O₃SrTi [P4/mbm] was studied in PBE, where its theoretical lowest direct bandgap equals 1.999 eV. In the lab, O3SrTi (Pm-3m) shows a smallest direct gap of 3.85 eV (spectroscopic ellipsometry at room temperature).

KH2PO3S [Cm] (+2% biaxial strain in the (100) plane) was studied in HSE06@PBE, where its theoretical lowest direct bandgap equals 5.958 eV.

O₅Ta₂ [Cmmm] was studied in SCAN, where its theoretical lowest direct bandgap equals 3.149 eV. In experiments on O5Ta2 (Amm2), the band gap is 4.0 eV (powder, diffuse reflectance).

Within PBEsol, 4H-CSi (at 9 GPa) is found to have a theoretical lowest direct bandgap of 3.263 eV. In the lab, CSi (3C, F-43m) at ambient pressure shows a smallest direct gap of 6.0 eV (298 K).

Within vdW-DF-cx, 2H β-GaSe (biaxial ε∥ = +1.6%, (0001) plane) is found to have a theoretical lowest direct bandgap of 0.431 eV. When unstrained GaSe (P63/mmc) is measured, the smallest direct gap is 1.97 eV (powder, diffuse reflectance).

FH₇Mg₄ [Amm2] was studied in GW (G₀W₀@PBE), where its theoretical lowest direct bandgap equals 7.108 eV.

Within PBEsol, rock-salt BrNa (biaxial ε∥ = +1.5%, (001) plane) is found to have a theoretical lowest direct bandgap of 3.982 eV. Measurements on unstrained BrNa (NaCl structure, Fm-3m) find a band gap of 7.5 eV (approximate value).

ordered Ge₀.₇₅Si₀.₂₅ [C2/m] (+1% [001] uniaxial strain) was studied in HSE06 (remark: doubtful: the step to a band edge, which was taken from another method's bands, may not hold here), where its theoretical lowest direct bandgap equals 0.951 eV.

wurtzite BN (ε = +2% along [0001], all other strain components zero) was studied in PBE0@PBE, where its theoretical lowest direct bandgap equals 10.30 eV. Experiment gives BN (hexagonal (h-BN), P63/mmc) a smallest direct gap of 6.4 eV (film, 300 K, photocurrent spectroscopy).

MnRbSb [P4/nmm] (biaxial ε∥ = -1.5%, (001) plane) was studied in PBEsol, where its theoretical lowest direct bandgap equals 0.580 eV.

Within HSE06, Ge₂NbO₆Sc [Amm2] is found to have a theoretical lowest direct bandgap of 4.110 eV.

A two-dimensional (2D) nanosheet of SSeW was studied in HSE06, where its theoretical lowest direct bandgap equals 2.229 eV.